Computed values

According to GGA-PBE, BeH2B2O5 [P2_1] has a V/N of 6.9 Å3/atom.
According to r2SCAN+rVV10, AuCa2Sb [Pnma] has a heat of formation of -1.00 eV/atom.
According to r²SCAN, TaVMo2C4 [P-3m1] has a calculated Eg of 0.00 eV.
According to r2SCAN+rVV10, Ga2SnTe3 [R3m] has a calculated Eg of 0.33 eV.
At the HSE level, SnCl2 [Cm] shows a calculated Eg of 3.76 eV. In the lab, SnCl2 (Pnma) shows a band gap of 3.9 eV.
According to r²SCAN, Eu2Pd5Au [P4/mmm] (remark: the magnetic order is undecided) has a total magnetic moment per atom of 0.00 μ_B/atom.
At the r²SCAN level, Ga8O11 [P2_1/m] shows a volumetric mass density of 5.86 g/cm³ and an E_coh of 4.81 eV/atom.
According to r2SCAN+rVV10, Cu13Ti5Te11Se5 [P1] has a volumetric mass density of 5.97 g/cm³, an energy relative to the most stable decomposition products of 47 meV atom⁻¹ and an E_coh of 3.99 eV/atom.
At the r2SCAN+U level, FeCo3Na4O8 [R-3m] shows a calculated Eg of 2.42 eV.
At the HSE level, BiMgNa [Cmc2_1] shows a calculated Eg of 0.34 eV.
According to GGA-PBE, IrNiBa2O6 [C2/m] has a V/N of 13.8 Å3/atom.
According to the learned potential PET-MAD, at its own relaxed structure and not DFT's, CuK2TeO5 [P4/mmm] has a MLIP-relaxed volume of 13.32 Å3/atom, a ML-potential energy of formation for structures optimised with the same potential of -1.211 eV/atom and a formation energy with respect to competing phases, with relaxations and energies from the same ML interatomic potential of 143 meV atom⁻¹.
According to r2SCAN+U, V2CrAlO6 [R3] has a volumetric mass density of 4.77 g/cm³ and an energy relative to the most stable decomposition products of 16 meV atom⁻¹.
At the GGA-PBE level, AlLa [Cmcm] shows a V/N of 29.5 Å3/atom.
According to r²SCAN, HfOS [P2_13] has a volumetric mass density of 8.21 g/cm³, an energy relative to the most stable decomposition products of -4 meV atom⁻¹ and an E_coh of 6.86 eV/atom.
At the r2SCAN+U level, CaScMoO4 [Pnma] shows a total magnetic moment per atom of 0.00 μ_B/atom.
According to GGA-PBE, B2 ZrCo [Pm-3m] has a heat of formation of -0.31 eV/atom. In experiments on it, the formation enthalpy is -71.6 kJ/mol (298 K, direct synthesis calorimetry).
At the HSEsol level, BiSrNa [P-62m] shows a total magnetic moment per atom of 0.00 μ_B/atom.
According to r2SCAN+rVV10, PbRbSb [P-4m2] has a volumetric mass density of 5.96 g/cm³, an energy relative to the most stable decomposition products of 34 meV atom⁻¹ and an E_coh of 2.63 eV/atom.
According to r²SCAN, ordered Cs0.5Rb0.5SrBr3 [Immm] has a heat of formation of -2.27 eV/atom.
According to GGA-PBE, Cr2MnZnO6 [R3] has a maximum on-site magnetic moment of 2.29 Bohr magnetons, a μ_0M_s of 0.35 T and an energy gain of the FM state over the most stable alternative spin configuration of -37 meV per magnetic atom.
At the HSE level, LiMgMn2S4 [I-4] shows an electronic band gap at the HSE06 level of 0.00 eV.
According to r²SCAN, 1T-NbS2 has a S p-orbital weight at the Fermi level EF of 24 %.
At the PBEsol, Reuss's bound at 300 K level, YB12 [Fm-3m] shows a Reuss-averaged bulk modulus at room temperature (PBEsol) of 215.8 GPa.